the RPA on the volume (on PBE's orbitals) run on antifluorite Li2Te finished: RPA equilibrium volume = 22.54 Å³/atom [experiment: volume 22.93 Å³/atom (diffraction)]